First-principles data

When the (11-20) surface of CdZnTe2 (space group P3m1) (4.5 Å film) is calculated with DFT-HSE06, the computed Eg (direct) is 3.195 eV.
We ran DFT-HSE06 on the (111) surface of Cu2O (space group Pn-3m) (9.9 Å film) and found that its computed Eg (direct) is 1.838 eV. In the lab, bulk Cu2O (Pn-3m) shows a band gap of 2.16 eV.
We ran HSE06@PBE on an atomically thin sheet of Ge2Sb4SeTe7 (space group Cm) (1 ML) and found that its computed Eg (direct) is 0.791 eV.
When the (11-20) surface of CdHgSSe (space group R3m) (4.2 Å film) is calculated with DFT-PBE, the computed Eg (direct) is 1.714 eV.
We ran RPBE on monoclinic ZrO2 (space group P21/c) and found that its computed Eg (direct) is 3.624 eV. Measurements on ZrO2 (P21/c) find a smallest direct gap of 5.3 eV (monoclinic, electron energy loss spectroscopy).
When the (11-20) surface of Zn2SeTe (space group R3m) (6.3 Å thick) is calculated with PW91, the computed Eg (direct) is 1.721 eV. Experimentally, bulk ZnSe0.5Te0.5 (alloy, F-43m) has a band gap of 2.12 eV.
When the (100) surface of thorium oxysulfide (ThOS) (space group P4/nmm) (9.8 Å thick) is calculated with DFT-HSE06, the computed Eg (direct) is 2.919 eV. In the lab, bulk ThOS (P4/nmm) shows a band gap of 2.22 eV (single crystal, single-crystal optical absorption).
We ran PBE0@PBE on an atomically thin sheet of orthorhombic germanium monoselenide (layer count 3) and found that its computed Eg (direct) is 2.054 eV. In the lab, GeSe (Pnma) shows a smallest direct gap of 1.52 eV (nanostructure, 4 layers, diffuse reflectance).
We ran DFT-PBE on MgCdTe2 (space group R3m) and found that its computed Eg (direct) is 1.234 eV.
When the (0001) surface of corundum-type In2O3 (space group R-3c) (4.8 Å film) is calculated with PBE+D3(BJ), the computed Eg (direct) is 1.305 eV. Experiment gives bulk In2O3 (cubic, Ia-3) a band gap of 2.8 eV (direct).
We ran HSE06@PBE on hafnia (HfO2) (space group Pbca) and found that its computed Eg (direct) is 5.785 eV. In the lab, HfO2 (phase not stated) shows a smallest direct gap of 5.9 eV.
We ran LAK on Ga2AlAsSb2 (space group Imm2) and found that its computed Eg (direct) is 0.880 eV.
We ran r²SCAN+rVV10 on the (100) surface of Ge6Si (space group C2/m) (16.3 Å layer with hydrogen surface passivation) and found that its computed Eg (direct) is 1.054 eV.
We ran DFT-PBEsol on the (11-20) surface of InGaP2 (space group P3m1) (4.0 Å thick) and found that its computed Eg (direct) is 1.902 eV. Experiment gives bulk InGaP2 (alloy, F-43m) a band gap of 1.9 eV (295 K).
When the (11-20) surface of Mg3ZnO4 (space group R-3m) (7.6 Å film) is calculated with PBE+D3(BJ), the computed Eg (direct) is 1.317 eV.
We ran HSE06@PBE on an atomically thin sheet of SiMoN2H4 (space group Amm2) (layer count 2) and found that its computed Eg (direct) is 3.212 eV.
When RbLi2H3 (space group P-3m1) is calculated with DFT-PBEsol, the computed Eg (direct) is 2.230 eV.
We ran PBE+D3(BJ) on InGaN2 (space group P3m1) and found that its computed Eg (direct) is 0.438 eV. In experiments on In0.5Ga0.5N (alloy, wurtzite, P63mc), the band gap is 1.75 eV (film, 295 K, optical absorption).
When an atomically thin sheet of Hf3ZrSSe7 (space group Cm) (1 ML) is calculated with HSE06@PBE, the computed Eg (direct) is 1.395 eV.
When a sheet of Cd2AsI (space group P3m1) (1 layer) is calculated with DFT-HSE06, the computed Eg (direct) is 1.073 eV.
When the (010) surface of GeSnO4 (space group Cmmm) (9.8 Å thick) is calculated with PBE+D3(BJ), the computed Eg (direct) is 0.911 eV.
We ran PBE+D4 on the (100) surface of CsSrBr3 (space group Pnma) (4.2 Å film) and found that its computed Eg (direct) is 3.682 eV.
When a film, in (110) orientation, of indium(III) antimonide (InSb) (slab thickness of about 9 Å) is calculated with PBE+D3(BJ), the computed Eg (direct) is 0.784 eV.
When the (11-20) surface of Hg3SeTe2 (space group P3m1) (9.1 Å thick) is calculated with DFT-HSE06, the computed Eg (direct) is 1.241 eV.
We ran DFT-PBEsol on the (0001) surface of Sc2O3 (space group R-3c) (7.1 Å film) and found that its computed Eg (direct) is 4.926 eV. In experiments on bulk Sc2O3 (Ia-3), the band gap is 6.0 eV (approximate).
When InGaAlAs3 (space group Imm2) is calculated with HSE06@PBE, the computed Eg (direct) is 1.207 eV.
We ran DFT-HSE06 on the (11-20) surface of CuPt-ordered In2AsSb (space group R3m) (4.5 Å thick) and found that its computed Eg (direct) is 2.114 eV. In the lab, InAs0.50Sb0.50 (alloy, zinc blende, F-43m) shows a band gap of 0.11 eV (film, 5 K, magneto-infrared transmission).
We ran r²SCAN+D4 on the (100) surface of KAgTe (space group P4/nmm) (7.1 Å thick) and found that its computed Eg (direct) is 1.526 eV.
When the (001) surface of magnesium tantalate (MgTa2O6) (space group P4_2/mnm) (4.6 Å thick) is calculated with DFT-PBEsol, the computed Eg (direct) is 1.604 eV. Measurements on bulk MgTa2O6 (P42/mnm) find a band gap of 4.28 eV (absorption edge in optical transmission).
We ran HSE06@PBE on the (010) surface of Zn3S2Se (space group Imm2) (11.6 Å thick) and found that its computed Eg (direct) is 3.096 eV.
We ran LAK on the (11-20) surface of RbAsF6 (space group R-3) (11.7 Å film) and found that its computed Eg (direct) is 5.878 eV.
When the (110) surface of zinc-blende GaN (space group F-43m) (6.4 Å film) is calculated with HSE06@PBE, the computed Eg (direct) is 2.876 eV. When bulk GaN (β, F-43m) is measured, the band gap is 3.23 eV (300 K, direct).